Computed values

cubic Laves phase LaAl₂ (#227) was studied in PET-MAD-S 1.6 (machine-learned potential), where its cell volume per atom equals 22.6 A^3/atom.

Within HSE06, rhombohedral BaCdF₄ (#166) is found to have a calculated energy band gap of 5.99 eV.

Within AM05, In3GaTe2Se2 (F222) is found to have a calculated energy band gap of 0.00 eV.

Sn2Bi2SeTe4 (Cm) was studied in GGA-PBE, where its enthalpy of formation equals -0.24 eV atom⁻¹.

Within GGA-PBE, hexagonal ordered Hf₁.₅Ti₀.₅AlC (#187) (remark: doubtful: it includes the strain energy of another functional's geometry) is found to have an enthalpy of formation of -0.70 eV atom⁻¹.

Within GGA-PBE, EuBi2O4I (P4/mmm) is found to have a D_calc of 8.143 g/cc, a mean distance to the closest neighbouring atom of 2.468 Å, a cell parameter a of 3.981 Å, a c of 9.789 Å and an avg. NN distance at the I site (20 neighbors) of 3.866 Å. In experiments on EuBi2O4I (P4/mmm), a = 3.932, c = 9.582 Å (diffraction).

An ultrathin sheet of PtSSe (-1% in-plane biaxial strain) was studied in GGA-PBEsol (remark: doubtful), where its E_vac − E_CBM equals 4.80 eV.

tetragonal TlAlSb₂ (#115) was studied in GGA-PBEsol (remark: doubtful), where its elastic tensor component C44 equals 26.17 GPa, its νH equals 0.325, its longitudinal sound velocity vl (polycrystalline) equals 3.343 km/s, its aggregate shear-wave velocity VS equals 1.701 km/s and its Debye temperature derived from elastic moduli equals 177.3 K.

B2 RuAl (#221) (+2.4% (001) biaxial strain, out-of-plane dimension fixed) was studied in GGA-PBEsol, where its density of states N(E) averaged over approximately EF ± 0.2 eV equals 0.822 states/eV per atom, its average electron speed at the Fermi level equals 5.387 10⁵ m/s and its average in-plane normal stress (+ tensile, − compressive) equals 10.62 GPa.

tetragonal ordered Sn₀.₅Si₀.₅O₂ (#109) (-1.2% biaxial strain parallel to (001)) was studied in GGA-PBEsol, where its calculated energy band gap equals 2.45 eV.

Within HSE06, orthorhombic ordered PbHf₀.₅Ti₀.₅O₃ (#25) is found to have a calculated energy band gap of 3.59 eV.

rhombohedral ordered In₀.₄Ga₀.₄Al₀.₂Sb (#160) was studied in PET-OMat-S (machine-learned potential), where its enthalpy of formation equals -0.11 eV atom⁻¹.